## Li2MgBr4 in Cmmm
HSE06 results
a: 7.825 Å
unit cell dimension b: 11.05 Å
lattice parameter c: 3.863 Å
D_calc: 3.558 g/cc
mean distance to the closest neighbouring atom: 2.692 Å
shortest Li–neighbor distance in the first coordination shell: 2.751 Å
experiment: a = 7.779, b = 11.043, c = 3.865 Å (318 K, neutron powder diffraction, on the paper's own axes)

## Ca2LaNbO6 in I4/m
MACE-MPA-0 (machine-learned potential) results
lowest Γ-point phonon frequency excluding acoustic modes (imaginary reported as negative): -192.1 1/cm

## BaCaMg in I4mm
PET-OMat-S (machine-learned potential) results
remark: without LO-TO splitting
top zone-centre optical mode: 168 1/cm

## Ni2AgGa2 in P-3m1
PET-OMat-S (machine-learned potential) results
elastic constant C44: 21.22 GPa
ν (Hill average): 0.381
longitudinal wave velocity of the polycrystalline aggregate: 4.413 km/s
S-wave velocity of the polycrystalline material: 1.932 km/s
Debye temperature (elastic): 263.4 K

## Ti4ZnCoN2 in Amm2, under biaxial strain of -2.4% in the (010) plane
PBEsol+DMFT results
largest long-lived d-shell local moment in the paramagnetic state: 0.208 Bohr magnetons
highest instantaneous on-site magnetic moment of the d electrons: 1.615 Bohr magnetons
quasiparticle mass enhancement 1/Z: 1.253

## Li3PTeSe3 in Cm
optB88-vdW results
calculated band gap Eg: 1.41 eV

## Sr6Ag3Al2Sn in C2
optB88-vdW results
remark: doubtful: it includes the strain energy of another functional's geometry
heat of formation: -0.36 eV per atom

## CrB-type ScSi, -3% strain along the [010] axis, no transverse cell relaxation
r²SCAN results
lowest Γ-point phonon frequency excluding acoustic modes (imaginary reported as negative): 203.6 1/cm

## K5H4F in R-3m
LDA results
remark: doubtful: it includes the strain energy of another functional's geometry
heat of formation: -0.82 eV per atom

## TiZn in Cmmm
TPSS results
heat of formation: -0.22 eV per atom

## Sc2AlIn in Fm-3m
HISS results
lowest Γ-point phonon frequency excluding acoustic modes (imaginary reported as negative): 177.0 1/cm

## ZnCdAl2Br8 in P1, in the ZnCdAl2Cl8 lattice
r2SCAN+D3(BJ) results
lowest Γ-point phonon frequency excluding acoustic modes (imaginary reported as negative): 34.29 1/cm